Calculated properties

## Ga-I, -1% biaxial strain parallel to (100)
DFT-PBE results
remark: doubtful: the k-mesh, or the interpolation on it, may be too coarse
mean atomic volume: 20.1 Å³ per atom
measured: unstrained Ga (Cmce): volume = 19.59 Å³/atom (diffraction)

## trigonal Sc₂LuLaO₆ (P3̄m1)
SevenNet-0 (machine-learned potential) results
minimum optical phonon frequency ω_min at the Γ point (imaginary modes negative): 66.37 cm⁻¹

## trigonal ordered In₀.₅Ga₀.₂₅Al₀.₂₅N (P3m1), 10% unlike-species pairs, P3m1 ordering
DFT-PBE results
crystallographic density Dx: 5.841 g/cm^3
average distance from each atom to its closest neighbor: 2.009 Å
unit-cell parameter a: 3.372 Å
unit-cell edge length c: 22.07 Å

## monoclinic Se₃Cl₂ (P2₁/c), under uniaxial strain of -2.4% in the [100] direction
r2SCAN+D3(BJ) results
effective mass of electrons: 0.82 m_0

## trigonal AlCuCo₂ (P3m1)
PW91 results
net magnetic moment μ: 0.75 Bohr magnetons per atom

## Nb₃Cl₈, two-dimensional (2D) nanosheet
DFT (LDA) results
work function: 4.71 eV

## NbWMo (P3m1)
DFT-r2SCAN results
N(E) within ~0.2 eV of EF: 0.463 states/eV per atom
average band velocity magnitude at EF: 8.023 10⁵ m/s

## W2CoPtP2 (Pmn21), -1.5% biaxial strain in the (001) plane
vdW-DF results
N(E) within ~0.4 eV of EF: 0.631 states/eV per atom